Computed values

According to DFT-r2SCAN, orthorhombic WO3 (Cmcm) (uniaxial strain ∥ [100]: -2%) (remark: doubtful) has a hole mass (harmonic mean over directions) of 1.575 m_e.

At the DFT (LDA) level, tetragonal Ga2Al2PAs3 (P-4m2) (biaxial ε∥ = +0.5%, (001) plane) shows a hole mass (harmonic mean over directions) of 0.170 m_e.

According to SevenNet-0 (machine-learned potential), monoclinic InGaAlAs3 (Cm) has a volume of 26 Å³/atom.

At the MACE-MPA-0 (machine-learned potential) level, orthorhombic TaNb2P3 (Fdd2) shows a formation energy of -0.9 eV/atom.

According to DFT-PBEsol, tetragonal CaLaAlO4 (I4mm) has an electron effective mass of 0.63 m_e.

At the PET-OMat-S (machine-learned potential) level, tetragonal Al2AsSb (P-4m2) shows a shear modulus (Hill average) of 32.57 GPa, a Young's modulus (Hill average) of 82.18 GPa, an elastic constant C11 of 106.8 GPa, an elastic constant C12 of 22.94 GPa, an elastic constant C13 of 42.30 GPa and an elastic constant C33 of 87.75 GPa.

At the SevenNet-0+D3(BJ) (machine-learned potential) level, rhombohedral Y2ScGaN4 (R-3m) (uniaxial strain ∥ [1-100]: -4.5%) shows an energy relative to the unstrained cell of 15.58 meV/atom and a uniaxial stress, positive in tension of -9.068 GPa.

In the lab, PdMnSb (F-43m) shows a volume of 20.16 Å³/atom (diffraction). According to MACE-MPA-0 (machine-learned potential), half-Heusler PdMnSb has a volume of 20 Å³/atom.

According to PBE+D3(BJ), hexagonal VReS2Te2 (P-6m2) (+1.5% biaxial strain parallel to (0001), zero out-of-plane strain) has a density of states within about 0.2 eV of the Fermi level of 0.627 states/eV per atom, an energy relative to the unstrained cell of 5.109 meV/atom and a mean in-plane stress, positive in tension of 2.906 GPa.

According to DFT-PBEsol, Ta3MoO6 (R3) (+1% uniaxial strain along [0001], other dimensions held) has a density of states within about 0.2 eV of the Fermi level of 0.539 states/eV per atom, an energy relative to the unstrained cell of 1.509 meV/atom and a uniaxial stress, positive in tension of 4.862 GPa.

At the r2SCAN+rVV10 level, InAlO3 (R3m) (-2% biaxial strain in the (11-20) plane) shows an energy relative to the unstrained cell of 9.204 meV/atom and a mean in-plane stress, positive in tension of -6.522 GPa.

At the rSCAN level, trigonal CrTiNbN3 (P-3m1) (uniaxial strain ∥ [0001]: +3.6%) shows a magnetic moment of 0.4 μB/atom.

At the PET-OMat-S (machine-learned potential) level, tetragonal Ga4AlP2As3 (I-4m2) shows a shear modulus (Hill average) of 41.48 GPa, a Young's modulus (Hill average) of 102.9 GPa, an elastic constant C11 of 128.7 GPa, an elastic constant C12 of 22.42 GPa, an elastic constant C13 of 46.56 GPa and an elastic constant C33 of 105.5 GPa.

According to PET-OMat-S (machine-learned potential), cubic VNiSi (F-43m) (constrained to the TaNiSi lattice) has a longitudinal speed of sound in a polycrystal of 5.883 km/s, a transverse speed of sound in a polycrystal of 3.409 km/s and an elastic Debye temperature of 455.8 K.

According to HSE06@PBE, WMoTe4 (P-6m2) (+2.4% shear strain between [1-100] and [0001]) has a theoretical band gap of 1.1 eV.

At the DFT-PBEsol level, orthorhombic LaCoO2Se (Pmm2) shows a volume of 16 Å³/atom.

When unstrained SrS (Fm-3m) is measured, the band gap is 4.32 eV (an indirect gap, at an unstated temperature). At the GW (G₀W₀@PBEsol) level, rock-salt SrS (Fm-3m) (uniaxial strain ∥ [001]: +3%) shows a theoretical band gap of 4.0 eV.

When NaAlMo2O8 (monoclinic, C2/c) is measured, the optical gap is 4.5 eV (ceramic, diffuse reflectance). At the DFT-PBE level, NaAlMo2O8 (P2) shows a theoretical band gap of 2.3 eV.

At the SevenNet-l3i5 (machine-learned potential) level, rhombohedral ScInO3 (R3c) shows a shear modulus (Hill average) of 64.54 GPa, a Young's modulus (Hill average) of 170.7 GPa, an elastic constant C11 of 265.9 GPa, an elastic constant C12 of 137.3 GPa, an elastic constant C13 of 110.4 GPa and an elastic constant C33 of 211.1 GPa.

According to DFT-PBE, trigonal SiC (P3m1) (under 4.5 GPa pressure) has a change in volume of -2.006 %.

According to DFT-PBEsol, orthorhombic MoFe2B4 (Immm) ([001] axis strained by +1.5%, remaining dimensions unchanged) has a density of states within about 0.2 eV of the Fermi level of 0.544 states/eV per atom, a spin polarisation near the Fermi level of -62.89 %, a largest spin moment on one atom of 0.744 μB, an energy relative to the unstrained cell of 3.315 meV/atom and a uniaxial stress, positive in tension of 8.675 GPa.

According to PET-OMat-S+D3(BJ) (machine-learned potential), trigonal SrGaGeH (P3m1) (+2% biaxial strain parallel to (10-10), zero out-of-plane strain) has an energy relative to the unstrained cell of 5.626 meV/atom and a mean in-plane stress, positive in tension of 2.281 GPa.

At the DFT-r2SCAN level, NbW2Mo (Pm) (+1.5% uniaxial strain along [100], other dimensions held) shows a density of states within about 0.2 eV of the Fermi level of 0.387 states/eV per atom, a mean Fermi velocity of 7.692 10⁵ m/s, an energy relative to the unstrained cell of 3.987 meV/atom and a uniaxial stress, positive in tension of 5.521 GPa.

In the lab, In2O3 (R-3c) shows a band gap of 3.0 eV (corundum type, approximate). At the HSE06@PBE level, corundum-type In2O3 shows a theoretical band gap of 2.7 eV.

At the DFT-HSE06 level, a 2D form of CrTe2 (remark: not the ground state) shows a magnetic moment of 1.0 μB/atom.

At the DFT-PBE level, monoclinic SbS2 (C2/c) shows a volume of 25 Å³/atom.

At the GFN1-xTB (tight binding) level, orthorhombic RuCo2NiSi8 (Cmmm) (under 10 GPa pressure) shows a volume of 14 Å³/atom.

At the DFT-PBEsol level, paraelectric LiNbO3 (under 5 GPa pressure) (remark: doubtful) shows a hole mass (harmonic mean over directions) of 1.696 m_e.

According to DFT-PBEsol, KScHf2O6 (Amm2) has a hole mass (harmonic mean over directions) of 1.792 m_e.

According to DFT-PBEsol, a 2D form of TlI (+1% equibiaxial in-plane strain) has an electron effective mass of 0.24 m_e.

In the lab, NaCl (Fm-3m) shows a volume of 22.19 Å³/atom (diffraction). At the DFT-PBE level, rock-salt NaCl (Fm-3m) shows a volume of 23 Å³/atom.

According to DFT-PBE, orthorhombic CdZnO2 (Pmc21) (Pm chemical order, 67% hetero-pairs) (remark: doubtful: it includes the strain energy of another functional's geometry) has an energy relative to the P3m1 order of -36.62 meV/atom.